Computed values

Compound	Space group	Functional	Result	experimental value
Ba<sub>4</sub>ZrV<sub>3</sub>O<sub>12</sub>	P4mm, No. 99	r²SCAN	crystal density 6.21 g/cc; ΔE vs. competing phases 65 meV atom⁻¹; cohesive energy 6.21 eV atom⁻¹; DOS(E<sub>F</sub>) 0.18 per eV per atom	-
Li<sub>2</sub>VO<sub>3</sub>	C2/m, No. 12	r2SCAN+U	crystal density 3.66 g/cc	-
KV(SO<sub>4</sub>)<sub>2</sub>	C2/m, No. 12	r²SCAN	volume per atom 13.8 A^3/atom	-
orthorhombic GdVO<sub>3</sub>	-	r²SCAN	formation energy from the elements -3.25 eV atom⁻¹	-
Y3AuI3	P21/m	GGA-PBE	total magnetic moment per atom 0.00 μ_B/atom	-
SrMnO<sub>3</sub>	Pnma, No. 62	r²SCAN	formation energy from the elements -2.60 eV atom⁻¹	-
α-Li<sub>3</sub>N	-	HSE	calculated band gap 2.00 eV	band gap = 2.2 eV (300 K)
LaMgO	P4/nmm, No. 129	vdW-DF3-opt2	total magnetic moment per atom 0.00 μ_B/atom	-
BeAlB	P-62m	GGA-PBE	modulus of rigidity 114 GPa; elastic modulus (E) 271 GPa	-
Ga1 Na1 Te2	I4/mcm	r2SCAN+rVV10	total magnetic moment per atom 0.00 μ_B/atom	-
YAuTe<sub>2</sub>	Pmn2<sub>1</sub>, No. 31	HSE	calculated minimum direct band gap 0.93 eV	-
Li<sub>2</sub>Ta<sub>2</sub>N<sub>3</sub>	P6<sub>3</sub>/mmc, No. 194	r²SCAN	total magnetic moment per atom 0.09 μ_B/atom	-
CsYCdSe<sub>3</sub>	Cmcm, No. 63	r2SCAN+rVV10	formation energy from the elements -1.61 eV atom⁻¹	-
Ba<sub>2</sub>CeWO<sub>6</sub>	Fm-3m, No. 225	r²SCAN	crystal density 7.37 g/cc; ΔE vs. competing phases 63 meV atom⁻¹; cohesive energy 6.34 eV atom⁻¹	-
RbPaS<sub>3</sub>	Pm-3m, No. 221	r²SCAN	formation energy from the elements -1.83 eV atom⁻¹	-
Mg<sub>2</sub>Si	P-62m, No. 189	GGA-PBE	formation energy from the elements -0.10 eV atom⁻¹	Mg2Si (Fm-3m): formation enthalpy = -67 kJ/mol